First-principles data

Formula & Space group & System & Functional & Remark & Result & measured \\
\hline
aluminium arsenide (AlAs) & - & (001) in-plane biaxial strain of -1% & CHGNet 0.3.0 (machine-learned potential) & - & atomic volume 23.4 Å^3/atom & unstrained AlAs (F-43m): volume = 22.67 Å³/atom (diffraction) \\
cubic cobalt monogermanide & - & - & r2SCAN & - & atomic volume 12.0 Å^3/atom & - \\
tetragonal TiCa2SiO6 & P4/mmm & uniaxial strain ε = +1% along [110] & SevenNet-l3i5+D3(BJ) (machine-learned potential) & - & elastic strain energy 0.936 meV/atom; uniaxial stress σ (positive in tension) 2.879 GPa & - \\
trigonal TaZr5C4 & P3m1 & - & r2SCAN+rVV10 & - & atomic volume 15.3 Å^3/atom & - \\
SnZnS2 & P-6m2 & - & LDA & doubtful: it includes the strain energy of another functional's geometry & formation energy from the elements -0.46 eV/atom & - \\
trigonal In3As2Sb & P3m1 & - & PBEsol & - & formation energy from the elements -0.13 eV/atom & - \\
hexagonal CoMnZr12Te4 & P-62m & (0001) in-plane biaxial strain of +1% & LDA & - & strain component in the direction normal to (0001) -0.801 % & - \\
orthorhombic Se2MoO9 & Cmmm & under 6 GPa & PBEsol & - & atomic volume 12.5 Å^3/atom & - \\